compound; measured; functional; atomic volume [Å³ per atom]
fcc Pt; volume 15.09 Å³/atom (diffraction); HSE06; 15.1